DFT results

ZnS (zinc sulphide) (P6_3/mmc)
functional: HSE06@PBE
computed Eg (direct): 3.016 eV
experimental value: ZnS (zincblende, F-43m): band gap 3.66 eV (300 K, direct)

Ta2NbC2Si (I4mm)
functional: PW91
computed energy gap: 0.0 eV

Al2Re (P-3m1)
functional: RPBE
DOS within ~0.2 eV of EF: 0.243 states/eV per atom
avg. Fermi velocity vF: 7.947 10⁵ m/s
second-order elastic constant C11: 314.8 GPa
second-order elastic constant C12: 109.2 GPa
second-order elastic constant C13: 80.59 GPa
second-order elastic constant C33: 412.4 GPa

Zn2SSe (P3m1), -1% uniaxial strain along [11-20]
functional: DFT-PBE
strain energy: 0.607 meV/atom
axial stress under uniaxial loading (tensile positive): -0.808 GPa

Cu2NiPbS4 (I-4)
functional: DFT-PBEsol
cell parameter a: 5.416 Å
length of lattice vector c: 10.42 Å
density ρ: 5.663 g cm⁻³
mean NN distance: 2.252 Å
shortest S–neighbor distance in the first coordination shell: 2.171 Å
maximum distance from S to its first-shell neighbors: 2.266 Å

Nb2CN (Pmmn), uniaxial [001] strain of +2%
functional: PET-OMat-S (machine-learned potential)
V/N: 11 Å^3/atom

spinel MgIn2O4 (Fd-3m)
functional: DFT-PBEsol
total (electronic + ionic) dielectric constant: 9

TiSiO4 (Cmmm), -2.25% biaxial strain in the (010) plane
functional: DFT-PBE
lowest Γ-point phonon frequency excluding acoustic modes (imaginary reported as negative): 124.0 1/cm

CsH2SbO4 (P2_1), -0.75% equibiaxial strain in (001)
functional: DFT-PBE
strain energy: 0.345 meV/atom
⟨σ∥⟩ (tension positive): -0.248 GPa

alpha-tungsten
functional: DFT-PBE
bulk modulus B0: 305 GPa
experimental value: bulk modulus 323 GPa (298 K)

AuAlC2O6 (R-3)
functional: MACE-MPA-0 (machine-learned potential)
remark: doubtful: it relaxed to a cell whose proportions differ from the given one's by over 8%
lowest Γ-point phonon frequency excluding acoustic modes (imaginary reported as negative): 12.58 1/cm

W2HfSi6 (C2/m)
functional: PET-OMat-S (machine-learned potential)
remark: without LO-TO splitting
ω_max(Γ): 393 1/cm

AuGaGeSe4 (I-4)
functional: DFT-PBE
me*: 0.09 m0

WMo5 (P2/m), uniaxial [100] strain of -1%
functional: DFT-PBEsol
cell parameter a: 2.690 Å
cell parameter along the b axis: 4.453 Å
length of lattice vector c: 7.698 Å
density ρ: 11.95 g cm⁻³
mean NN distance: 2.690 Å
shortest Mo–neighbor distance in the first coordination shell: 2.690 Å

ZB indium phosphide, -0.5% equibiaxial strain in (001)
functional: DFT-PBE
remark: without LO-TO splitting
ω_max(Γ): 286 1/cm
experimental value: unstrained InP (zinc blende (B3), F-43m): highest zone-centre phonon 306.9 cm⁻¹ (confocal micro-Raman)

metacinnabar (mercury sulfide)
functional: B3PW91
computed energy gap: 0.4 eV
experimental value: HgS (F-43m): optical gap 0.54 eV (film, absorption edge from transmission and reflection)

rock-salt YAs (Fm-3m)
functional: DFT (r2SCAN)
V/N: 25 Å^3/atom
experimental value: volume 24.21 Å³/atom (diffraction)

Ti4ZrSe10 (P-3m1)
functional: PBE+D3(BJ)
DOS within ~0.4 eV of EF: 0.314 states/eV per atom

IrRhAl2 (P4/mmm)
functional: PET-OMat-S (machine-learned potential)
second-order elastic constant C44: 115.8 GPa
Hill-averaged Poisson ratio: 0.299
longitudinal sound speed in the polycrystalline material: 5.633 km/s
polycrystalline shear wave velocity: 3.018 km/s
Debye characteristic temperature from elastic data: 420.4 K

LiAlTi2O6 (Pmm2), external pressure of 6 GPa
functional: DFT (LDA)
remark: doubtful
me*: 3.81 m0

In5Al2PAs6 (Imm2), -0.5% equibiaxial strain in (001)
functional: PET-OMat-S+D3(BJ) (machine-learned potential)
strain energy: 0.328 meV/atom
⟨σ∥⟩ (tension positive): -0.402 GPa

Pb8C5Ge3 (Pm), at 10 GPa
functional: DFT (r2SCAN)
DOS within ~0.4 eV of EF: 0.302 states/eV per atom

PbSe (F-43m)
functional: PBEsol+D3(BJ)
computed energy gap: 0.6 eV
experimental value: PbSe (halite, Fm-3m): band gap 0.27 eV

InGaO3 (R3c)
functional: DFT-PBEsol
V/N: 11 Å^3/atom
experimental value: InGaO3 (P63/mmc): volume 11.42 Å³/atom (diffraction)

LuGaAl2O6 (R3)
functional: SevenNet-0 (machine-learned potential)
lowest Γ-point phonon frequency excluding acoustic modes (imaginary reported as negative): 135.4 1/cm

Pb2TiSnO6 (P4/mmm)
functional: DFT (LDA)
mh* (harmonic average over directions): 0.450 m0

Ni3Cu3Sn2 (Pmm2), shear strain of +4.5% between the [010] and [001] directions
functional: r2SCAN+rVV10
DOS within ~0.2 eV of EF: 0.512 states/eV per atom

BaSiSO6 (F-43m)
functional: DFT (r2SCAN)
V/N: 10 Å^3/atom

Cr2Nb4Ge5 (Ibam)
functional: DFT-PBE
V/N: 16 Å^3/atom

YTaBr7Cl (P1), +2.4% equibiaxial strain in (100)
functional: PBE+D3(BJ)
V/N: 33 Å^3/atom

GaAlB2As4 (Pmm2)
functional: rev-vdW-DF2
E_form: 0.5 eV per atom

Al3PAsSb (P3m1), +2% strain along [11-20], no Poisson relaxation
functional: DFT-PBE
strain energy: 3.445 meV/atom
axial stress under uniaxial loading (tensile positive): 2.239 GPa